DFT results

alpha-SnS (Pnma), Br-for-S substitution, site fraction 1/16 | DFT (r2SCAN) | substitution energy E_sub 0.7 eV
Cu2ZnSiSe4 (Pmn21), Cd substituting for Zn, 1 in 4 | hybrid DFT (HSE06) | calculated widest band gap in the vicinity of the Fermi level 1.653 eV | calculated ε(lowest unoccupied) − ε(highest occupied) 1.653 eV [lab value: undoped Cu2ZnSiSe4 (wurtz-stannite, Pmn21): band gap = 2.2 eV (indirect, E parallel to c, extrapolated to 0 K)]
Ga1 Pd2 (P-1) | hybrid DFT (HSE06) | mean atomic volume 15 A^3/atom [lab value: Ga1 Pd2 (Pnma): volume = 14.54 Å³/atom (diffraction)]
Sb1 Te1 Ti1 (C2/m), neutral Sb vacancy defect, relative to the pure elements, supercell of 30 atoms | DFT (r2SCAN) | E_form 0.9 eV
As2 Cu1 Dy1 (P4/nmm) | DFT (r2SCAN) | calculated band gap 0.0 eV
Dy1 S1 (Fm-3m) | DFT (PBEsol) (remark: not the ground state) | electronic density of states near the Fermi level (within about 0.2 eV) 3.282 states/eV per atom | mean magnitude of the group velocity on the Fermi surface 0.776 10⁵ m/s | spin polarization around the Fermi energy -91.72 % | highest spin moment of any atom 4.504 Bohr magnetons
Pd2 Te1 (I4/mmm), (001)-oriented surface, d_slab = 8.2 Å | vdW-DF3-opt2 | work function φ 4.7 eV
Cr3NbTi2N6 (P3m1), neutral N interstitial, 48-atom cell | DFT (r2SCAN) | electronic density of states near the Fermi level (within about 0.4 eV) 0.235 states/eV per atom | spin polarization around the Fermi energy -38.79 % | total spin magnetic moment of the cell 29.52 Bohr magnetons | highest spin moment of any atom 2.488 Bohr magnetons
In2 Ir2 La1 (I4/mmm), (100)-oriented surface, d_slab = 4.3 Å | HSEsol+SOC | calculated band gap 0.0 eV
Mg1 S2 Te1 Zn2 (Imm2), (100)-oriented surface, d_slab = 10.0 Å | hybrid DFT (HSE06) | E_vac − E_VBM 5.7 eV
Ag2 Ba1 Sn12 Sr1 (I4/mmm) | DFT (r2SCAN) | electronic density of states near the Fermi level (within about 0.4 eV) 0.391 states/eV per atom | energy relative to the composition-weighted average of BaAgSn6 and SrAgSn6 in their P4/mmm forms 0.197 meV atom⁻¹
Ac2 Mg1 O4 (I4/mmm), (100)-oriented surface, d_slab = 3.9 Å | SOGGA (remark: doubtful: it includes the strain energy of another functional's geometry) | γ_surf 0.9 J m-2
Mo1 N1 (P63/mmc), Ag-for-Mo substitution (site 2 of 2), site fraction 1/16 | vdW-DF2 (remark: doubtful: it includes the strain energy of another functional's geometry) | substitution energy E_sub 3.9 eV
Ga2 Mg1 N8 P2 Zn3 (P1) | hybrid DFT (HSE06) | mass density 5.172 g/cm³ | avg. NN distance rNN 1.776 Å | cell length a 5.093 Å | b 5.530 Å | c 6.086 Å | average distance between Mg and its 4 nearest neighbours 2.048 Å
Ga4 Pd8 Y1 (C2/m), Hg-for-Ga substitution, site fraction 1/8 | r2SCAN+rVV10 (remark: doubtful: it includes the strain energy of another functional's geometry) | substitution energy E_sub 1.4 eV
O2 Ru1 (P42/mnm), (100)-oriented surface, d_slab = 11.2 Å | MACE-MPA-0 (machine-learned potential) | γ_surf 1.3 J m-2
Bi1 F5 Ni1 (C2/c), Si-for-Bi substitution, site fraction 1/4 | DFT (r2SCAN) (remark: not the ground state) | cell length a 9.275 Å | b 6.606 Å | c 7.626 Å | average distance from the impurity site to the 7 nearest atoms 2.096 Å | per-atom volume change ΔV/V0 -0.967 %
In4 La3 Mg2 (C2/m) | DFT (PBEsol) | electronic density of states near the Fermi level (within about 0.2 eV) 0.729 states/eV per atom | Hill-averaged shear modulus GH 33.76 GPa | VRH Young's modulus 82.43 GPa | Poisson's ratio (Voigt–Reuss–Hill average) 0.221 | longitudinal wave speed cL in a polycrystal 3.891 km/s | isotropic aggregate VS 2.330 km/s
S5 Te1 Zn6 (C2) | DFT (r2SCAN) | directional harmonic mean hole mass ⟨1/mh*⟩⁻¹ 0.398 m_0
La3 O12 Y5 (Pm) | DFT (PBEsol) | mean atomic volume 14 A^3/atom
K2MnSe2 (Ibam), Cu substituting for Mn, 1 in 6 | PBEsol+DMFT (remark: not the ground state) | long-time d-shell moment in the paramagnet (maximum over sites) 4.761 Bohr magnetons | maximum equal-time d-shell moment 4.786 Bohr magnetons
C1 N1 Nb2 (P-6m2), (11-20)-oriented surface, d_slab = 6.0 Å | hybrid DFT (HSE06) | work function φ 3.9 eV
Pb3 S4 Sn1 (Pm), neutral Sn self-interstitial, periodic cell with 32 atoms | DFT-LDA | calculated widest band gap in the vicinity of the Fermi level 0.245 eV | calculated ε(lowest unoccupied) − ε(highest occupied) 0.000 eV
Pt1 S8 Se2 Sn4 (Cm), 2D slab, 2 layers thick | HSE06+D3(BJ) (remark: doubtful: the reference from which the result counts may be unsound) | E_vac − E_VBM 6.7 eV
Bi4SiGeO10 (Cm) | mTASK | directional harmonic mean hole mass ⟨1/mh*⟩⁻¹ 1.453 m_0
Mo5Si3 (C2/c), Cu substituting for Si (next to 8 Mo and 2 Si), 1 in 12 | vdW-DF3-opt2 | electronic density of states near the Fermi level (within about 0.4 eV) 0.631 states/eV per atom
Cl2 Fr4 O1 (I4/mmm), (100)-oriented surface, d_slab = 5.8 Å | DFT (PBEsol) | E_vac − E_VBM 2.3 eV
Au4 Si3 Sr2 Zn1 (C222), Sn-for-Si substitution (5-fold site), site fraction 1/9 | SevenNet-l3i5 (machine-learned potential) | substitution energy E_sub -0.1 eV
C2 N1 Ta1 Zr2 (P3m1), (11-20)-oriented surface, d_slab = 9.7 Å | MS-PBEl | calculated band gap 0.0 eV
Al5 B2 N7 (R3m) | PET-OMat-S (machine-learned potential) | K0 215 GPa
Mo5Se8Te2, Sc substituting for Mo (site 4 of 5) in a sheet, 10% Sc | DFT (PBEsol) (remark: doubtful) | total spin magnetic moment of the cell 0.333 Bohr magnetons | highest spin moment of any atom 0.123 Bohr magnetons
F8 Ge2 Zr1 (C2/m), 2D slab, 2 layers thick | HISS | E_vac − E_VBM 8.3 eV